Computed values

AlO(OH) (space group Pmn21) / HSE06 hybrid DFT / computed smallest direct gap: 7.89 eV / density: 3.53 g/cc / energy relative to competing phases: 38 meV per atom [measured: density 3.533 g/cm³ (δ)]
SnBa₃S₄ (space group R3m) / r²SCAN+rVV10 / conduction-band density of states effective mass: 2.20 m0 / minimum directional electron effective mass: 0.75 m0 / electron effective mass in the heaviest direction: 0.93 m0 / splitting between the lowest and next conduction bands at the conduction band minimum: 0.11 eV / hole DOS mass: 0.41 m0 / effective hole mass m_h* along the direction of smallest mass: 0.36 m0
SnClF (space group Pna2₁) / r²SCAN+rVV10 / magnetic moment: 0.0 μB/atom
P₄S₅ (space group P2₁/m) / r²SCAN+rVV10 / density: 2.28 g/cc / energy relative to competing phases: 18 meV per atom / cohesion energy: 3.47 eV atom⁻¹ [measured: density 2.26 g/cm³ (β, single crystal, X-ray density, X-ray diffraction)]
PdMg₄Ca (space group Pmma) / r2SCAN meta-GGA / E_f: -0.3 eV atom⁻¹
RhSCl (space group F-43m) / r2SCAN meta-GGA / atomic volume: 21 Å³ per atom
ThPo (space group P6̄m2) / r²SCAN+rVV10 / E_f: -0.9 eV atom⁻¹
CuBC₄N₄ (space group P4̄3m) / HSE06 hybrid DFT / computed smallest direct gap: 4.98 eV
CdB₂₁N₂₁ (space group P6̄), gap: G0W0 / the Bethe-Salpeter equation (on r²SCAN's bands, from G0W0's gap) / computed energy of the lowest optically active exciton (with E_g from G0W0): 4.91 eV
LiF (space group P4₂/mnm), compare: structure / DFT (PBEsol) / volume calculated with the PBEsol functional: 10.44 Å³ per atom / E_f (PBEsol): -2.926 eV atom⁻¹ [measured: LiF (Fm-3m): volume 8.17 Å³/atom (diffraction), formation enthalpy -147.45 kcal/mol (single crystal, 298.15 K)]
ZrKS₂ (space group P6₃/mmc) / r²SCAN, from the Fermi surface / average plasma frequency ω_p: 3.62 eV
MoW₂TaB₄ (space group Pmm2) / r2SCAN meta-GGA / root-mean-square band velocity at E_F: 6.78 10⁵ m/s